Simulation summary

| compound | space group | system | theory | remark | result | measured |
|---|---|---|---|---|---|---|
| Te₅Se | P2 | (100) surface, slab thickness = 5.8 Å | PBEsol+D3(BJ) | - | electron affinity 4.70 eV | - |
| lithium hydroxide (LiOH) | P4/nmm | 2D slab, 2 ML | SevenNet-l3i5+D3(BJ) (machine-learned potential) | - | cleavage energy 0.46 J/m2 | - |
| lutetium tantalate (LuTaO₄) | Pc | (010) surface, slab thickness = 10.1 Å | HSE06 | - | electron affinity 3.00 eV | - |
| Co₂CuAu₃In₆ | P2/m | - | WC | - | density of states within about 0.4 eV of the Fermi level 0.512 states/eV per atom; spin polarisation near the Fermi level -22.80 %; largest spin moment on one atom 0.852 μB | - |
| antifluorite dipotassium sulfide | - | (111) surface, slab thickness = 4.2 Å | r2SCAN | - | mean distance to the nearest neighbour 3.208 Å; distance between the film's outermost nuclei 2.138 Å; shortest distance between two atoms 3.208 Å | - |
| Li₂AgF₆ | P4₂/mnm | (100) surface, slab thickness = 7.1 Å | SevenNet-0 (machine-learned potential) | - | surface energy 0.26 J/m2 | - |
| InAlO₃ | R3m | - | HSE06+D3(BJ)-ATM | - | calculated band gap 3.66 eV | - |
| Hg₂PI | R3m | 2D slab, 3 ML | LDA | - | calculated band gap 0.00 eV | - |
| antifluorite Li2S | Fm-3m | (111) surface, 9.9 Å film | PBEsol | doubtful | mean distance to the nearest neighbour 2.440 Å; distance between the film's outermost nuclei 7.952 Å; shortest distance between two atoms 2.416 Å | - |
| TaMoSe4 | C2/m | sheet, 1 layer | PBE+D3(BJ) | - | work function 5.36 eV | - |
| AlSe | C2/m | sheet, 2 layers | HSE06@PBE | - | calculated band gap 2.17 eV | - |
| NiCu₂Zn | P4/mmm | with -1.6% equibiaxial strain applied parallel to (001) | PBEsol | - | lattice constant a 3.484 Å; lattice constant c 3.720 Å | unstrained NiCu2Zn (P4/mmm): a = 3.635, c = 3.635 Å |
| monoclinic KO₃Cl | P2₁/m | (010) surface, slab thickness = 14.0 Å | PBEsol | - | ionization potential 6.68 eV | - |
| AgGaSbCl | R3m | (112̄0) surface, slab thickness = 4.4 Å | PBE+rVV10L | - | electron affinity 3.46 eV | - |
| calcium acetylide (CaC₂) | I4/mmm | (001) surface, slab thickness = 12.7 Å | PBEsol | - | calculated smallest direct gap 1.511 eV | - |
| silicon dioxide (SiO₂) | P2₁ | (100) surface, slab thickness = 4.4 Å | MACE-MPA-0 (machine-learned potential) | - | surface energy 0.57 J/m2 | SiO2 (phase not stated): mean surface energy 0.307 J/m² (silica) |
| antimony(III) selenide (Sb₂Se₃) | Pnma | 2D slab, layer number N = 1 | PBE+D3 | - | calculated band gap 0.80 eV | bulk Sb2Se3 (orthorhombic, Pnma): band gap 1.2 eV (0 K, approximate) |
| MgZnSi2O6 | R3 | Ag substituting for Zn, 1 in 4 | SevenNet-0+D3(BJ) (machine-learned potential) | - | substitution energy 3.52 eV | - |
| TaMo₂ReS₈ | Pmm2 | neutral point defect Moᵢ, cell size N_atoms = 24 | LDA | doubtful | net spin moment of the cell 0.001 μB | - |
| Co₄AlFe₃ | Im3̄m | - | PET-OMat-S (machine-learned potential) | - | energy of mixing from CoFe and CoAl in the Pm-3m structure 7.360 meV/atom | - |
| cubic Laves phase YIr₂ | - | neutral point defect Hᵢ, Y-rich limit, 24-atom supercell | PBEsol | - | formation energy 0.26 eV | - |
| niobium metal (Nb) | - | (001) surface, slab thickness = 14.7 Å | WC | - | density of states within about 0.2 eV of the Fermi level 1.168 states/eV per atom | - |
| ThGaSi | I-4m2 | (100) surface, 8.3 Å film | r2SCAN | - | mean distance to the nearest neighbour 2.643 Å; distance between the film's outermost nuclei 6.920 Å; shortest distance between two atoms 2.355 Å | - |
| BTaO4 | I41/amd | (110) surface, 8.8 Å film | PBE | - | ionization potential 8.09 eV | - |
| PdPtTe2 | P21/m | (010) surface, 8.0 Å film | PBE | - | density of states within about 0.2 eV of the Fermi level 0.415 states/eV per atom | - |
| GaNbS₂Se₂ | Pm | 2D slab, 2 ML | r2SCAN+rVV10 | doubtful: the smearing may have much effect on the result | electron affinity 5.45 eV | - |
| monoclinic zinc tungstate | - | (010) surface, slab thickness = 11.6 Å | PBEsol | doubtful: it includes the strain energy of another functional's geometry | surface energy 0.40 J/m2 | - |
| Ti₄Ga₃Al | Pmmm | point defect Sn_Ga (site 1 of 3), 1 of 12 replaced | PBE | doubtful: it includes the strain energy of another functional's geometry | substitution energy 0.80 eV | - |
| Zn₈S₇Te | P3m1 | point defect Ga_Zn (site 6 of 8), with 12.5% gallium | PBEsol | - | calculated gap between filled and empty levels 0.000 eV | - |
| YScInN₃ | P3m1 | neutral point defect Sc_In, 24-atom cell, μi = μi(pure element) | LDA | doubtful: it includes the strain energy of another functional's geometry | formation energy -4.38 eV | - |
| KSnO₃ | P4mm | point defect Pb_Sn, with 25% lead | PBEsol | doubtful | density of states within about 0.4 eV of the Fermi level 0.738 states/eV per atom | - |
| Hf₃Ge₂ | P4/mbm | (100) surface, slab thickness = 3.5 Å | rVV10 | - | calculated band gap 0.00 eV | bulk Hf3Ge2 (P4/mbm): band gap 0 eV (metallic, no gap) |